First-principles data

- PtCd₂ (space group Fm-3m): rSCAN volume per atom 21.6 Å³ per atom
- GeSSe, two-dimensional structure: DFT (PBE) (remark: doubtful) E_vac − E_VBM 5.89 eV
- WHfSi₂ (space group Pmc2₁): DFT (PBE) volume per atom 15.7 Å³ per atom
- ordered InBr₀.₅I₀.₅ (space group Cm), +1% biaxial strain in the (001) plane: PET-OMAD-S (machine-learned potential) volume per atom 32.9 Å³ per atom
- AuAlSSe (space group Pmn2₁): MACE-MPA-0 (machine-learned potential) ΔHf -0.40 eV atom⁻¹
- ordered In₀.₅Ga₀.₅P₀.₅As₀.₅ (space group R3m), -1.5% biaxial strain in the (0001) plane: PET-MAD-S 1.6 (machine-learned potential) lowest optical phonon frequency at Γ (imaginary shown as negative) 58.65 1/cm
- In₃P₂As (space group P3m1): GFN1-xTB (tight binding) (remark: without LO-TO splitting) highest Γ-point phonon frequency 337 1/cm
- NiAs-type TiTe (space group P63/mmc): DFT (PBE) length of lattice vector a 3.697 Å, c 7.258 Å, mass density 6.784 g/cc, mean nearest-neighbour (NN) spacing 2.801 Å; vs lab value: a = 3.842, c = 6.403 Å (hexagonal)
- Sr₃Fe₂O₅ (space group Immm), +0.5% biaxial strain in the (001) plane: DFT (PBEsol) length of lattice vector a 3.565 Å, unit cell dimension b 3.804 Å, c 19.96 Å, mass density 5.576 g/cc, mean nearest-neighbour (NN) spacing 2.087 Å, minimum first-shell coordination distance d_min of Fe 1.885 Å; vs lab value: Sr3Fe2O5 (Immm): a = 3.517, b = 3.954, c = 20.917 Å (synchrotron powder X-ray diffraction, on the paper's own axes)
- cubic HfO₂: AM05 calculated band gap Eg 3.80 eV; vs lab value: HfO2 (amorphous): band gap = 5.7 eV (electron energy loss spectroscopy)
- Ta2VN3 (space group P-6): DFT (PBE) (remark: doubtful) D(E) averaged from about 0.2 eV below to about 0.2 eV above EF 0.183 states/eV per atom
- tetragonal Sr₂NiMoO₆, +2% uniaxial strain along [100]: r2SCAN meta-GGA calculated band gap Eg 1.68 eV; vs lab value: Sr2NiMoO6 (I4/m): band gap = 2.1 eV (nanostructure, optical absorption)
- TaNb2VO10 (space group Pm): DFT (PBEsol) minimum first-shell coordination distance d_min of O 1.603 Å, maximum distance from O to its first-shell neighbors 2.177 Å
- TaNbCN (space group P3m1): PET-OMat-S (machine-learned potential) polycrystalline shear modulus in the Voigt-Reuss-Hill approximation 182.0 GPa, Young's modulus (Voigt–Reuss–Hill average) 454.5 GPa, elastic modulus C11 536.6 GPa, elastic modulus C12 172.0 GPa, elastic modulus C13 149.7 GPa, elastic modulus C33 716.1 GPa
- PbGe₇ (space group Pmm2): PET-MAD-S 1.6 (machine-learned potential) lowest optical phonon frequency at Γ (imaginary shown as negative) 28.71 1/cm
- CsNaPdI₂Br₄ (space group I-4m2), at 6 GPa: r2SCAN meta-GGA length of lattice vector a 7.708 Å, c 8.535 Å, mass density 5.473 g/cc, mean nearest-neighbour (NN) spacing 2.726 Å, minimum first-shell coordination distance d_min of Na 3.472 Å, maximum distance from Na to its first-shell neighbors 3.472 Å
- ordered Hf₀.₅Ti₀.₅C (space group Pmmn): PET-OMAD-S (machine-learned potential) volume per atom 11.1 Å³ per atom
- V₂NbMoO₈ (space group Cmmm), -2% biaxial strain in the (100) plane: DFT (PBE) maximum distance from O to its first-shell neighbors 2.015 Å, relative change in the (100) interplanar spacing 0.684 %
- Zr₂HfS₆ (space group P-3m1): DFT (PBE) (remark: without LO-TO splitting) highest Γ-point phonon frequency 270 1/cm
- Hf₂CTa (space group Imm2): MACE-MPA-0 (machine-learned potential) ΔHf -0.15 eV atom⁻¹
- Ga3Al3P2As4 (space group P3m1): GLLB-SC (remark: doubtful) electron effective mass m* 0.13 m₀
- Zr6TiGeO16 (space group C2): DFT (PBEsol) (remark: doubtful: it includes the strain energy of another functional's geometry) ΔHf -3.33 eV atom⁻¹
- C, two-dimensional structure, +3.2% biaxial strain in its plane: SCAN strain energy 65.75 meV per atom, average in-plane stress (tensile positive) 11.91 N/m
- Mo3ReS8 (space group Imm2): rev-vdW-DF2 D(E) averaged from about 0.4 eV below to about 0.4 eV above EF 0.246 states/eV per atom
- W₄VN₅ (space group I4/m), at 3 GPa: r2SCAN meta-GGA total magnetic moment per atom 0.24 μB/atom
- B₂NAs (space group R3m): DFT (PBEsol) lowest optical phonon frequency at Γ (imaginary shown as negative) 221.0 1/cm
- ordered PtSSe₀.₅Te₀.₅ (space group C2/m), +1% uniaxial strain along [010]: rev-vdW-DF2 volume per atom 21.3 Å³ per atom
- Fe₄N (space group P-43m): DFT (PBEsol) D(E) averaged from about 0.2 eV below to about 0.2 eV above EF 1.189 states/eV per atom, spin polarisation near the Fermi level -60.05 %, highest spin magnetic moment among all atomic sites 1.585 μB; vs lab value: Fe4N (γ', Pm-3m): ordered moment = 2.01 μB (for Fe, Fe(II) face-centre site, neutron or hyperfine field)
- demicheleite-(Cl) (BiSCl), -4.5% uniaxial strain along [010]: PBEsol+D3(BJ) hole conductivity effective mass (directional harmonic mean) 0.707 m₀
- Ba2AgSb (space group Fm-3m), +1% biaxial strain in the (110) plane: r2SCAN meta-GGA (remark: without LO-TO splitting) highest Γ-point phonon frequency 92 1/cm
- TiN: DFT-LDA D(E) averaged from about 0.2 eV below to about 0.2 eV above EF 0.390 states/eV per atom, mean magnitude of the group velocity on the Fermi surface 7.515 10⁵ m/s, polycrystalline shear modulus in the Voigt-Reuss-Hill approximation 213.2 GPa, Young's modulus (Voigt–Reuss–Hill average) 525.0 GPa, elastic modulus C11 698.3 GPa, elastic modulus C12 139.6 GPa; vs lab value: shear modulus = 173 GPa (Brillouin scattering), Young's modulus = 440 GPa, C11 = 625 GPa (cubic), C12 = 165 GPa (cubic)
- TaMoS2Se2 (space group P-6m2): r2SCAN+rVV10 (remark: doubtful: the average over energy may be far from the value at the Fermi level itself, and can even change the other way) D(E) averaged from about 0.2 eV below to about 0.2 eV above EF 0.413 states/eV per atom